First-principles data

Task: estimate the LDA result for Bi substituting for Ta (site 1 of 3) in Hf3Ta4NbC8 (space group P2/m) (1 in 8).
Answer: density of states within about 0.4 eV of the Fermi level 0.257 states/eV per atom

Task: estimate the HISS result for the (001) surface of YZr4N4 (space group I4/m) (4.5 Å film).
Answer: density of states within about 0.2 eV of the Fermi level 0.328 states/eV per atom

Task: estimate the r2SCAN result for V4Co3Ru (space group Im-3m).
Answer: net magnetic moment 0.84 μB/atom

Task: estimate the HSE06 result for an aluminum atom occupying a gallium lattice site in Pd5GaP (space group P4/mmm) (1-in-4 replacement).
Answer: density of states within about 0.4 eV of the Fermi level 0.122 states/eV per atom

Q: What does r2SCAN give for NbMnIrAl (space group F-43m) (remark: doubtful: the average over energy may be far from the value at the Fermi level itself, and can even change the other way)?
A: The density of states within about 0.4 eV of the Fermi level is 0.159 states/eV per atom.

Q: What does r2SCAN give for a silver atom occupying a platinum lattice site in RuPt2Al4 (space group R-3m) (1-in-8 replacement) (remark: doubtful)?
A: The density of states within about 0.4 eV of the Fermi level is 0.211 states/eV per atom.

Task: estimate the MS1 result for VNi5 (space group C2/m).
Answer: density of states within about 0.4 eV of the Fermi level 1.075 states/eV per atom

Task: estimate the HSE06 result for Sc2Rh5B2Si (space group P4/mbm).
Answer: density of states within about 0.4 eV of the Fermi level 0.177 states/eV per atom

Task: estimate the BLYP result for an antimony atom occupying a calcium lattice site in Sr2CaO3 (space group Fddd) (1-in-4 replacement) (remark: doubtful: it includes the strain energy of another functional's geometry).
Answer: substitution energy 7.35 eV

Q: What does r2SCAN give for the Mn2Au3Al(110) surface (space group P4mm) (t_film = 4.8 Å) (remark: doubtful)?
A: The density of states within about 0.2 eV of the Fermi level is 0.390 states/eV per atom and the spin polarisation near the Fermi level is -24.82 %.

Q: What does AM05 give for P substituting for Te in Cs2PbTe2 (space group C2/c) (1 in 12) (remark: doubtful: it includes the strain energy of another functional's geometry)?
A: The substitution energy is 2.13 eV.

Task: estimate the HSE06 result for the Cs2TlMnCl6(110) surface (space group Fm-3m) (t_film = 14.9 Å).
Answer: net magnetic moment 0.40 μB/atom

Task: estimate the PET-OMat-S (machine-learned potential) result for V3Ir5 (space group Amm2).
Answer: bulk modulus 281 GPa

Task: estimate the PBEsol result for delafossite AgAlO2 (space group R-3m).
Answer: median energy of the optical transitions 4.833 eV

Q: What does r2SCAN give for a neutral carbon vacancy (next to 6 Hf) in Hf3ZrC2N2 (space group R3m) (32-site supercell)?
A: The mean outward shift of the defect site's first shell of neighbours is 0.054 Å and the largest shift of a host atom is 0.056 Å.

Task: estimate the r2SCAN result for hcp Ag.
Answer: density of states within about 0.4 eV of the Fermi level 0.272 states/eV per atom

Task: estimate the LDA result for Ni8Au (space group I4/mmm) (remark: doubtful: it includes the strain energy of another functional's geometry).
Answer: formation energy 0.07 eV/atom

Q: What does MS-PBEl give for S substituting for Se (site 1 of 4) in Sc2GeSe4 (space group R3m) (1 in 16) (remark: doubtful: it includes the strain energy of another functional's geometry)?
A: The substitution energy is 0.14 eV.

Q: What does PBEsol give for a neutral Sr vacancy (site 1 of 2) in Sr3HfNb2O9 (space group P4/mmm) (30-atom cell)?
A: The density of states within about 0.4 eV of the Fermi level is 0.177 states/eV per atom.

Task: estimate the HISS result for the NiCu5(10-10) surface (space group P-3m1) (t_film = 8.7 Å).
Answer: net magnetic moment 0.16 μB/atom

Q: What does HSE06 give for Co2Cu2In2BiSb (space group Pm)?
A: The formation energy is 0.24 eV/atom.

Q: What does SCAN give for Y2ScGa3O9 (space group P63) (remark: doubtful: it includes the strain energy of another functional's geometry)?
A: The energy of mixing from YGaO3 and ScGaO3 in the P63cm structure is -0.573 meV/atom.

Task: estimate the PBEsol result for Li4CaSc3 (space group Cmmm).
Answer: density 1.864 g/cm³, mean distance to the nearest neighbour 3.008 Å, lattice constant a 7.185 Å, lattice constant b 10.06 Å, lattice constant c 4.993 Å and mean distance from Ca to its 8 nearest neighbours 3.087 Å

Q: What does r2SCAN give for a neutral iron vacancy (site 4 of 4) in Fe13Co3 (space group P4/mmm) (32-site supercell)?
A: The density of states within about 0.4 eV of the Fermi level is 0.535 states/eV per atom, the spin polarisation near the Fermi level is -50.56 %, the net spin moment of the cell is 77.76 μB and the largest spin moment on one atom is 2.945 μB.

Task: estimate the PBEsol result for a (010) film of TaWSi (approximately 9 Å in thickness, {100}-oriented with respect to the parent tetragonal axes).
Answer: work function 4.11 eV

Task: estimate the TPSS result for ZrWN2 (space group P-6).
Answer: density of states within about 0.4 eV of the Fermi level 0.170 states/eV per atom

Task: estimate the HISS result for the Rb2CaZn2Se4(010) surface (space group C2/m) (t_film = 6.2 Å) (remark: doubtful: it includes the strain energy of another functional's geometry).
Answer: surface energy 0.56 J/m2

Q: What does HSE06 give for a molybdenum atom occupying a niobium lattice site in Hf2Nb2VC5 (space group R-3m) (1-in-8 replacement) (remark: doubtful: the cells may differ in a second way, such as a distortion that only some of them made, so their differences needn't come from the stated change)?
A: The density of states within about 0.4 eV of the Fermi level is 0.228 states/eV per atom.

Experimentally, Y5Sn3 (P63/mcm) has a formation enthalpy of -582.4 kJ/mol, or -0.7545 eV/atom (calorimetry).
Q: What does SevenNet-l3i5 (machine-learned potential) give for Y5Sn3 (space group I4/mcm)?
A: The formation energy is -0.72 eV/atom.

Task: estimate the r2SCAN result for Y6AsBi2Sb3 (space group C2).
Answer: formation energy -1.38 eV/atom

Q: What does EAM (force field) give for Ti2Pt2Co3Cu (space group Pm)?
A: The bulk modulus is 168 GPa.

Q: What does r2SCAN give for a neutral tungsten vacancy (site 3 of 3) in W2MoN3 (space group P1) (36-atom supercell, elemental reference states)?
A: The formation energy is -2.18 eV.